According to rev-vdW-DF2, Zn3WCl12 (P-31m, trigonal) has a formation energy of -1.2 eV per atom.
According to DFT (r2SCAN), Dy2GeMoO8 (I-4m2, tetragonal) has a formation energy of -2.9 eV per atom.
According to DFT (r2SCAN), TlNb6S8 (P-3, trigonal) has a formation energy of -1.2 eV per atom.
According to DFT (r2SCAN), BCl3 (P6_3/m, hexagonal) has a formation energy of -1.1 eV per atom.
At the r2SCAN+rVV10 level, LaAu3O6 (C2/m, monoclinic) shows a formation energy of -1.1 eV per atom.
According to DFT (r2SCAN), RbNbB2O6 (Cm, monoclinic) has a formation energy of -2.6 eV per atom.
According to r2SCAN+rVV10, OsSb2 (Pnnm) has a formation energy of -0.1 eV per atom. In the lab, it shows a formation enthalpy of -22.2 kJ/mol (powder, high-temperature direct synthesis calorimetry).
At the r2SCAN+rVV10 level, rock salt LaSb (Fm-3m, cubic) shows a formation energy of -1.5 eV per atom. In experiments on it, the formation enthalpy is -261.1 kJ/mol (300 K, direct-reaction isoperibol calorimetry).
According to DFT (r2SCAN), TcAlGe (C2/c, monoclinic) has a formation energy of -0.4 eV per atom.
According to DFT (r2SCAN), DyPt2Ge2 (P4/nmm, tetragonal) has a formation energy of -0.9 eV per atom.
At the r2SCAN+rVV10 level, Cd4In3Ga5S16 (P-4, tetragonal) shows a formation energy of -0.8 eV per atom.
According to DFT (r2SCAN), half-Heusler MgCuBi has a formation energy of -0.2 eV per atom.
At the r2SCAN+rVV10 level, Li2BeS2 (P-4m2, tetragonal) shows a formation energy of -1.3 eV per atom.
At the DFT (r2SCAN) level, SrBeSi (P63/mmc) shows a formation energy of -0.3 eV per atom.
According to DFT (r2SCAN), BaLaMnH6 (F-43m, cubic) has a formation energy of -0.5 eV per atom.
According to r2SCAN+rVV10, YAuTe (F-43m, cubic) has a formation energy of -1.0 eV per atom.
According to r2SCAN+D4, Mo2O5Cl2 (C2, monoclinic) has a formation energy of -1.8 eV per atom.
According to DFT (r2SCAN), Sr2Sn (P4_2/mnm, tetragonal) has a formation energy of -0.5 eV per atom.
At the DFT (r2SCAN) level, HfSnO4 (Pnc2) shows a formation energy of -2.8 eV per atom.
According to r2SCAN+rVV10, K2Au2ZrTe4 (C222, orthorhombic) has a formation energy of -0.8 eV per atom.
At the DFT (r2SCAN) level, Y3InO6 (Pcca, orthorhombic) (no spin) shows a formation energy of -3.3 eV per atom.
According to DFT (r2SCAN), CaCeBi2O6 (P-1, triclinic) has a formation energy of -2.3 eV per atom.
According to rev-vdW-DF2, CaTiBr6 (C2) has a formation energy of -1.5 eV per atom.
According to r2SCAN+rVV10, CsAcBe4N4 (P4/nbm) has a formation energy of -1.2 eV per atom.
According to DFT (PBE), CsPt2Ge (R-3m, rhombohedral) has a formation energy of -0.3 eV per atom.
According to DFT (r2SCAN), CsLiWO4 (P21/c) has a formation energy of -2.4 eV per atom.
According to r2SCAN+rVV10, Zr2Bi2H (P-4m2) has a formation energy of -0.5 eV per atom.
At the r2SCAN+rVV10 level, LiTiON (P-3m1, trigonal) shows a formation energy of -2.2 eV per atom.
At the DFT (r2SCAN) level, CuMoSe2F (P-6m2) shows a formation energy of -0.9 eV per atom.
According to DFT (r2SCAN), Hf2Cu2In (P4/mbm, tetragonal) has a formation energy of -0.3 eV per atom.
At the DFT (r2SCAN) level, ScAgPb (P6_3mc, hexagonal) shows a formation energy of -0.3 eV per atom.
At the r2SCAN+rVV10 level, TaV (R-3m, rhombohedral) shows a formation energy of -0.1 eV per atom.